We ran TASK on ZnMg3STe3 [R3m, #160] and found that its hole effective mass (harmonic mean over directions) is 0.558 mₑ.
When Pb2NiIr2Ti3Si [Amm2, #38] is calculated with SevenNet-l3i5 (machine-learned potential), the ΔHf is -0.46 eV per atom.
We ran r2SCAN on SnIrTe4 [C2/m, #12] and found that its density of states within about 0.4 eV of the Fermi energy is 0.432 states/eV per atom.
We ran r2SCAN on Sn4AgAu [C2/m, #12] and found that its cell volume per atom is 24.4 Å³ per atom.
When Cd6Hg2S7Se [P3m1, #156] is calculated with GLLB-SC, the electron band mass is 0.12 mₑ.
When C2H4Sb4 [Cc, #9] is calculated with revM06, the calculated smallest direct gap is 3.267 eV.
When MgInAlSe4 [I-4] is calculated with HSE06, the calculated Eg is 2.83 eV.
When Hf2V3Rh [R-3m] is calculated with r2SCAN, the cell volume per atom is 16.1 Å³ per atom.
We ran N12 on Zn2HgCdS4 [Fmm2, #42] (remark: doubtful: it includes the strain energy of another functional's geometry) and found that its ΔE relative to the I-4 configuration is 10.81 meV atom⁻¹.
We ran r2SCAN on Co12Mo2WTa [P-6m2, #187] (+1% (0001) biaxial strain) and found that its calculated Eg is 0.00 eV.
When CaF2-type Al2Pt ([111] axis strained uniaxially by -1%) is calculated with WC, the calculated Eg is 0.00 eV. Experimentally, unstrained Al2Pt (Fm-3m) has a band gap of 0 eV (a metal, no gap).
When Pd2TiZrSi2 [R3m, #160] (+2.4% (11-20) biaxial strain) is calculated with HSE06, the strong-absorption onset (α = 10 μm⁻¹) is 1.899 eV, the R(589 nm) is 50.41 %, the n(589 nm) is 5.575, the optical extinction coefficient at a wavelength of 589 nm is 1.318, the n(193 nm) is 2.073 and the optical extinction coefficient at a wavelength of 193 nm is 2.196.
When cubic perovskite VCaO3 is calculated with SevenNet-l3i5 (machine-learned potential), the cell volume per atom is 11.4 Å³ per atom.
We ran HSE06 on Ir2Nb [Fd-3m, #227] and found that its ΔHf is -0.27 eV per atom.
When NaHg [Pm-3m] (at 4 GPa) is calculated with PET-OMat-S (machine-learned potential), the enthalpy relative to the Pmma phase is 7.900 meV atom⁻¹.
We ran HSE06 on B2 SrO (external pressure of 10 GPa) and found that its cell volume per atom is 13.8 Å³ per atom. Experiment gives SrO (Fm-3m) at ambient pressure a volume of 17.19 Å³/atom (298 K, diffraction).